1. C4Ge4Si5Sn3 [#156], neutral V_Sn (next to 3 C), 48-atom host supercell, chemical potentials taken from the elemental phases: LDA (remark: doubtful: it includes the strain energy of another functional's geometry) formation energy E_f 2.1 eV
2. La2TiMoN4 [P-6m2], neutral Mo vacancy, 32-atom cell: PBEsol mean outward displacement of first-shell atoms from the defect site 0.165 Å, largest host-atom relaxation distance 0.176 Å
3. Ba2ClP(11-20) surface [#166], 9.2 Å thick film: HSE06@PBE calculated smallest direct gap 1.866 eV
4. IrO8Ru3 [#12], neutral B_i, simulation box of 24 atoms: PBE largest host-atom relaxation distance 0.355 Å
5. ZrTiGeSi3 [C2], (100) surface, 8.7 Å film: r2SCAN density of states N(E) averaged over approximately EF ± 0.2 eV 0.421 states/eV per atom
6. chalcopyrite AgGaSe2 [I-42d], Sb substituting for Se, 6.25% Sb: PBEsol largest local magnetic moment (spin contribution) 0.167 μB
7. Bi2FeO6Sc [#146]: HSE06 (remark: not the ground state) calculated largest Eg near the Fermi energy 3.490 eV, calculated ε(lowest unoccupied) − ε(highest occupied) 3.490 eV, largest local magnetic moment (spin contribution) 3.983 μB
8. AlInO3(010) surface [#9], 12.3 Å thick film: HSE06@PBE calculated smallest direct gap 3.708 eV
9. In4Se3S [P3m1], Hg substituting for In (site 3 of 4), 1 in 16: PBE+D3(BJ) (remark: doubtful: the moment doesn't fit the electron count, so bands are partly filled on this k-mesh) net spin magnetic moment per cell 0.553 μB, largest local magnetic moment (spin contribution) 0.031 μB
10. hexagonal S2W, Ga_W, biaxial ε∥ = +4.5% on (0001), doping level 1/8: r2SCAN (remark: doubtful: it includes the strain energy of another functional's geometry) energy of substitution 4.0 eV
11. GeSi [#160], Ga_Si (next to 1 Ge and 3 Si), +0.5% (0001) biaxial strain ({111} of the parent cubic lattice), 1 out of 16 replaced: PBE (remark: doubtful: it includes the strain energy of another functional's geometry) energy of substitution 0.4 eV
12. NaI [Fm-3m], (110) surface, 9.1 Å film: HSE06 calculated energy band gap 4.3 eV; vs lab value: bulk NaI (Fm-3m): band gap 5.9 eV (at an uncertain temperature)
13. Sb2Se3 [#62], neutral Se_Sb (6-fold site), simulation box of 40 atoms: HSEsol (remark: doubtful) calculated largest Eg near the Fermi energy 0.682 eV, net spin magnetic moment per cell 0.000 μB, largest local magnetic moment (spin contribution) 0.000 μB; vs lab value: undoped Sb2Se3 (orthorhombic, Pnma): band gap 1.2 eV
14. Al2Cu(10-10) surface [#164], 5.0 Å thick film: PBE density of states N(E) averaged over approximately EF ± 0.2 eV 0.473 states/eV per atom
15. tetragonal AsFe2(100) surface, 3.7 Å thick film: LDA net magnetic moment μ 1.6 μB/atom
16. CHfMo(11-20) surface [#156], 4.7 Å thick film: PBE average nearest-neighbor distance 2.085 Å, vertical distance between the film's topmost and bottommost nuclei 3.133 Å, shortest interatomic distance 2.001 Å
17. Mg3O4Zn(110) surface [#123], 8.5 Å thick film: r²SCAN+D4 electron affinity χ 1.9 eV
18. Ge3C2 [Cm]: LDA atomic volume 13 Å³/atom
19. Co2CuNi [#139]: SevenNet-l3i5 (machine-learned potential) wavenumber of the lowest-lying optical phonon at the Brillouin zone centre (negative if imaginary) 185.6 cm⁻¹
20. ω-Zr [P6/mmm], neutral C interstitial, 36-atom cell: PBE largest host-atom relaxation distance 0.187 Å
21. PdSn4 [#68]: PBE E_f -0.2 eV per atom; vs lab value: formation enthalpy -135 kJ/mol
22. Al5As2P3 [#119], Zn_Al (next to 4 As), 1/25 substitution: r2SCAN energy of substitution 1.6 eV
23. GaSe, Si_Ga in a sheet, 1/18 substitution: PBEsol lattice parameter a 3.775 Å, out-of-plane distance between the outermost atoms 4.842 Å, average distance from the dopant site to its 4 nearest neighbors 2.378 Å, relative change in area per atom 0.908 %
24. N3NbTa2 [#174], neutral V_Nb, 36-atom host supercell, chemical potentials taken from the elemental phases: PBE formation energy E_f 3.8 eV
25. WP2 [C2/m]: AM05 calculated energy band gap 0.0 eV; vs lab value: WP2 (Cmc21): band gap 0 eV (a metal, no gap)
26. MgCdHgTe3 [Imm2]: PBEsol (remark: without LO-TO splitting) highest Γ-point phonon frequency 257 cm⁻¹
27. SiTi [#65]: PBEsol E_f -0.6 eV per atom; vs lab value: SiTi (Pnma): formation enthalpy -39.2 kcal/mol (298 K)
28. LiNbO3, (0001)-oriented film, thickness ≈ 9 Å: HSE06@PBE calculated energy band gap 6.0 eV
29. C3GePb4(11-20) surface [#156], 5.9 Å thick film: PBE surface formation energy -0.5 J m⁻²
30. Co3Ge2SiTi3 [#143], neutral Co_Ge (next to 3 Co and 6 Ti), simulation box of 27 atoms: PBEsol (remark: doubtful: the average over energy may be far from the value at the Fermi level itself, and can even change the other way) density of states N(E) averaged over approximately EF ± 0.4 eV 0.798 states/eV per atom
31. Ge3Si5W4 [#6], neutral V_Si (site 5 of 5), simulation box of 24 atoms: PBEsol density of states N(E) averaged over approximately EF ± 0.4 eV 0.353 states/eV per atom
32. 2H-CuScO2 [P63/mmc], (11-20) surface, 8.0 Å film: CHGNet 0.3.0 (machine-learned potential) surface formation energy 0.7 J m⁻²